First-principles data

## K3Cu2ZnF9 (P-3m1)
DFT (r2SCAN) results
cell volume per atom: 13.0 Å3/atom

## Y8PtP3Se4 (R-3m)
DFT (r2SCAN) results
cell volume per atom: 23.7 Å3/atom

## TiMnPt2 (Pmmm)
DFT (r2SCAN) results
cell volume per atom: 14.9 Å3/atom

## C₄H₁₀N₄O₂ (C2/c)
r2SCAN+rVV10 results
cell volume per atom: 8.3 Å3/atom
experiment: volume = 9.58 Å³/atom (296 K, diffraction)

## RuAuZn (P4/nmm)
DFT (r2SCAN) results
cell volume per atom: 14.9 Å3/atom

## TlCaAcCl₆ (P-31c)
r2SCAN+rVV10 results
cell volume per atom: 33.5 Å3/atom

## K₃Sm₂ErSe₆ (C2/m)
r2SCAN+rVV10 results
cell volume per atom: 29.1 Å3/atom

## BaZnGa (Imm2)
DFT (r2SCAN) results
cell volume per atom: 26.3 Å3/atom

## Ti₂VSn (Ama2)
DFT (r2SCAN) results
cell volume per atom: 17.3 Å3/atom

## V₁₄MoAu (P4/mmm)
DFT (r2SCAN) results
cell volume per atom: 13.7 Å3/atom

## ulexite (NaCaB₅O₆(OH)₆·5H₂O)
r2SCAN+rVV10 results
cell volume per atom: 8.2 Å3/atom
experiment: volume = 8.61 Å³/atom (diffraction)

## La₂Ga₃Ge (Fmmm)
DFT (r2SCAN) results
cell volume per atom: 23.5 Å3/atom